Calculated properties

When CdCl2 (cadmium(II) chloride) (R-3m) is calculated with r2SCAN+rVV10, harmonic, the highest Γ-point phonon frequency including LO-TO splitting is 238 cm⁻¹.
We ran vdW-DF2 on kamiokite (Fe2Mo3O8) and found that its Fe spin magnetic moment ms is 3.32 μB and its Mo spin magnetic moment ms is 0.05 μB. As measured, it has an ordered moment of 4.61 μB (hexagonal polar, for Fe, 1.7 K, neutron powder diffraction).
We ran r2SCAN+rVV10 on AgVO2(IO3)2 (Pccn) and found that its crystal cohesive energy is 3.79 eV/atom.
We ran r2SCAN+D3 on monoclinic gallium(II) telluride and found that its mean atomic volume is 30.5 Å3/atom. Measurements on it find a volume of 29.94 Å³/atom (diffraction).